| crystal | symmetry | system | method | remark | calculated energy band gap [eV] | observed |
|---|---|---|---|---|---|---|
| hexagonal Hg3AsS4Br | P6_3mc | at the r²SCAN equilibrium geometry | G0W0@r2SCAN | - | 2.73 | optical gap 2.43 eV (taken as an indirect gap, at room temperature, from a Tauc plot of absorption, on a single crystal) |
| 1T-SnS2 | - | - | r2SCAN+D4 | - | 1.79 | band gap 2.1 eV (n-type) |
| cubic CeN | Fm-3m | - | HSEsol | - | 0.00 | band gap 0 eV (a metal, no gap) |
| orthorhombic NaGe3P3 | Pmc2_1 | - | r2SCAN0 | - | 2.65 | optical gap 2.06 eV (at an unstated temperature, by diffuse reflectance) |
| beta-Ga2Se3 | Cc | - | DFT-r2SCAN | - | 1.59 | band gap 2.04 eV (β, 77 K, indirect, electroabsorption) |
| 6H-B phase of Ba3NiSb2O9 | - | - | revPBE | - | 0.21 | - |
| mullite-type Bi2Fe4O9 | - | - | DFT-r2SCAN | - | 1.63 | band gap 2.1 eV (approximate value) |
| rock-salt AgF | Fm-3m | - | HSE06+D3 | - | 1.37 | band gap 2.8 eV |
| GdFeO3-type BaZrS3 | - | geometry optimized at the r²SCAN+rVV10 level | mTASK | - | 1.97 | band gap 1.81 eV (distorted perovskite, ceramic, 300 K, photoluminescence) |
| orthorhombic ZnAs | Pbca | at the r²SCAN equilibrium geometry | HISS | - | 1.17 | band gap 0.9 eV (diffuse reflectance) |
| CsCeCdSe3 | Cmcm | - | RPBE | - | 0.45 | band gap 2.4 eV (orthorhombic) |
| Na3As-type Na3Sb | - | geometry optimized at the r²SCAN+rVV10 level | G0W0@r2SCAN | - | 1.56 | band gap 1.1 eV (hexagonal, n-type photocathode) |
| monoclinic Pr2Te4O11 | C2/c | at the r²SCAN equilibrium geometry | G0W0@PBE | 4f levels left out | 5.12 | - |
| trirutile ZnSb2O6 | - | at the r²SCAN equilibrium geometry | DFT-HSE06 | - | 2.77 | band gap 3.35 eV (powder, UV-vis diffuse reflectance) |
| orthorhombic InI | Cmcm | - | AM05 | - | 1.11 | - |
| rhombohedral SnP2S6 | R3 | - | DFT-HSE06 | - | 2.27 | band gap 2.3 eV (layered rhombohedral R3, single crystal, UV-Vis-NIR transmission) |
| orthorhombic BaCoF4 | Cmc2_1 | - | r2SCAN0 | - | 6.77 | - |
| α-LiFePO4 | - | at the r2SCAN+U geometry | LC-ωPBE | - | 10.15 | - |
| trigonal Pd3P2S8 | P-3m1 | geometry optimized at the r²SCAN+rVV10 level | G0W0@HSE06 | - | 3.14 | band gap 2.0 eV (trigonal layered kagome, single crystal, optical transmittance) |
| γ-InSe | R3m | - | r2SCAN+D4 | - | 0.84 | band gap 1.29 eV (γ) |
| delafossite LaCuO2 | R-3m | - | r2SCANh | - | 3.63 | - |
| LBO (LiB3O5) | Pna2_1 | at the r²SCAN equilibrium geometry | DFT-HSE06 | - | 8.35 | band gap 7.75 eV (298 K, direct) |
| zinc-blende AlP | F-43m | - | PBE+D3 | - | 1.57 | band gap 2.43 eV |
| cubic BaSrTi2O6 | Fm-3m | - | PBE0 | - | 4.05 | BaSrTi2O6 (alloy, Pm-3m): band gap 3.46 eV (film, optical absorption edge) |
| trigonal Cs3Sb2I9 | P-3m1 | geometry optimized at the r²SCAN+rVV10 level | PBE0 | - | 2.43 | band gap 2.05 eV (layered perovskite) |
| zinc-blende GaAs | F-43m | - | HSE06+D3 | - | 1.61 | band gap 1.43 eV (zincblende) |
| monoclinic Nb3Se5Cl7 | P2_1/m | - | vdW-DF2 | - | 0.99 | band gap 1.49 eV (monoclinic, 300 K) |
| orthorhombic LaRhO3 | - | at the r²SCAN equilibrium geometry | an optimally tuned hybrid with spin-orbit coupling | - | 1.41 | band gap 1.35 eV |
| tetragonal Tl4PbTe3 | I4/mcm | - | DFT-HSE06 | - | 0.40 | band gap 0.19 eV (tetragonal, single crystal, ellipsometry / UV-vis diffuse reflectance) |
| Na2CdSnS4 | C2 | on the r2SCAN+rVV10 structure | DFT-HSE06 | - | 2.97 | - |
| trigonal LiNbO3 | - | - | PBE0 | - | 5.90 | band gap 4.0 eV (trigonal) |
| delafossite AgInO2 | R-3m | - | r2SCAN+D3 | - | 0.75 | band gap 1.9 eV (α, delafossite) |